Computed values

Q: What does DFT (r2SCAN) give for a neutral v$_\text{Se}$ center in CuLaSe$_{2}$ (No. 156)?
A: The M$_{tot}$(with vacancy) − M$_{tot}$(pristine) is 0.00 μ_B.

Q: What does our DFT code (PBEsol) give for SiC: 4H-SiC with 3 C and 1 H added, and 1 Si removed, in charge state +1, structure a2a257?
A: The energy relative to the starting structure is -9.79 eV.

Q: What does DD-RSH-CAM, with the vacuum from r2SCAN+rVV10 give for the (001) surface of CuAu-ordered CuAlSe2 (P-4m2)?
A: The ionization energy (IE) calculated with the DD-RSH-CAM hybrid functional is 5.74 eV and the DD-RSH-CAM electron affinity is 3.01 eV.

Q: What does DFT (r2SCAN) give for Ti$_{2}$CeSi (No. 63)?
A: The highest magnetic moment on any atom is 1.10 μ_B, the J$_{s}$ is 0.00 T, the magnitude of the spin polarization at the Fermi level is 0.0 % and the energy of the lowest non-ferromagnetic order relative to the ferromagnetic state is -5 meV per magnetic atom.

Q: What does DFT (r2SCAN) give for AlYCaBaPo$_{5}$ (No. 36)?
A: The magnetic moment per atom is 0.00 μB per atom.

Q: What does VASP and PySCF (embedded CASSCF) give for K2SiF6:Mn⁴⁺?
A: The ⁴A_2 → ⁴T_2 absorption energy is 2.656 eV, the Stokes shift of the ⁴T_2 emission is 0.371 eV and the photon energy of the emitted light is 2.285 eV.

Q: What does r2SCAN+rVV10 give for Zn3S2F2 (P42/nmc)?
A: The magnetic moment per atom is 0.00 μB per atom.

Q: What does DFT (r2SCAN) give for Ac2Ti2O7 (Fd-3m)?
A: The magnetic moment per atom is 0.00 μB per atom.

Q: What does r2SCAN+rVV10 give for HgPb$_{2}$O$_{2}$I$_{2}$ (No. 12)?
A: The E$_{form}$ is -0.91 eV per atom.

Experiment gives PbCl2 (Pnma) a band gap of 4.86 eV (orthorhombic, 5 K, from n=1 and n=2 excitons, assumed hydrogenic, exciton series).
Task: estimate the G0W0@r2SCAN result for cotunnite (lead dichloride).
Answer: calculated G₀W₀ gap 4.76 eV

Q: What does r2SCAN+rVV10 give for UPd₃S₄ (Pm-3n)?
A: The magnetic moment per atom is 0.31 μB per atom.

Task: estimate the DFT (r2SCAN) result for OsZrGe (No. 62).
Answer: E$_{form}$ -0.67 eV per atom

Task: estimate the HSE with spin-orbit coupling, exact exchange interpolated by composition result for GaIn$_{3}$As$_{4}$ (ε = −1%).
Answer: height of the lowest X or L conduction-band minimum 0.594 eV

Measurements on GeSe2 (P21/c) find a density of 4.39 g/cm³ (layered, α-GeS2 type).
Q: What does optB86b-vdW give for β-GeSe2 (P21/c)?
A: The calculated density is 4.39 g/cm³ and the energy relative to the most stable decomposition products is -8 meV/atom.

When NiB (Cmcm) is measured, the formation enthalpy is -0.2384 eV/atom (quoted from thermochemical reference data).
Q: What does DFT-PBE give for CrB-type nickel monoboride?
A: The E$_{form}$ is -0.24 eV per atom.

Task: estimate the DFT code (PBEsol) result for Si: silicon with 3 B and 1 Ga added, and 3 Si removed, structure f10979.
Answer: energy relative to the starting structure -0.71 eV

Task: estimate the DFT (r2SCAN) result for BiCuOSe (P4/nmm).
Answer: atomic volume 17.3 Å³ per atom

Task: estimate the DFT-PBEsol result for ZrN on 1.8 nm HfO2 and 0.7 nm SiO2, cap plane with 1 Zr, oxygen plane with 3 vacant, contact plane with 4 vacant.
Answer: ideal work of separation 9.30 J m-2

Q: What does effective-mass theory with HSE06 parameters and dopant level, in ionisation statistics give for +0.4%-strained GaAs with germanium doping of 1×10¹³ cm⁻³?
A: The carrier freezeout temperature (T$_{fo}$) is 35.9 K.

Task: estimate the DFT (r2SCAN) result for the (110) surface of Re5Si3 (I4/mcm).
Answer: work function φ 4.98 eV

Task: estimate the rev-vdW-DF2 result for Pt3Bi4Te2 (P31m).
Answer: atomic volume 26.7 Å³ per atom

Q: What does B3LYP-D3(BJ) saddle energies with OrbMol vibrations in transition-state theory and a hole-coating simulation give for the aminogermane [(CH3)2N]2GeH2 at a temperature of 140 °C?
A: The common logarithm of the pressure–time product needed to coat the hole, in Pa·s is 2.46.

Task: estimate the DFT-PBE result for F–Si–O–Si(NH)–F dimers at −1% strain.
Answer: steric and strain contribution to the energy 0.70 eV per dimer and ionization energy 6.02 eV

Task: estimate the DFT (r2SCAN) result for CuRh$_{3}$Ba$_{2}$ (No. 166).
Answer: atomic volume 20.1 Å³ per atom